Calculated properties

r2SCAN run on In2AuSb (space group F-43m), on the lattice of Li2AuSb finished: calculated band gap = 0.00 eV
GW (G0W0@PBE) run on HfPtS₂Se₂ (space group Pm, #6) finished: calculated band gap = 1.08 eV
PBE0@PBE run on SnSSe (space group P3̄m1, #164), (0001) plane strained biaxially by -2.4% finished: calculated band gap = 1.96 eV [measured: SnSSe (alloy, P-3m1): band gap 1.59 eV (nanostructure, diffuse reflectance)]
LDA run on LaRh₅ (space group P6/mmm, #191) finished: calculated band gap = 0.00 eV [measured: band gap 0 eV (a metal, no gap)]
HSE06@PBE run on 8H-zinc sulphide, under uniaxial strain of +4.5% in the [0001] direction, other dimensions fixed finished: calculated band gap = 2.82 eV [measured: unstrained ZnS (8H, P63mc): band gap 3.83 eV]
LAK run on CoNiCu (space group I4mm, #107) finished: calculated band gap = 0.00 eV
LDA run on ordered In₀.₂Ga₀.₈Sb (space group R3m, #160) finished: calculated band gap = 0.00 eV
GW (G0W0@PBE) run on wurtzite BeS (space group P63mc) finished: calculated band gap = 5.03 eV [measured: BeS (F-43m): band gap 5.5 eV]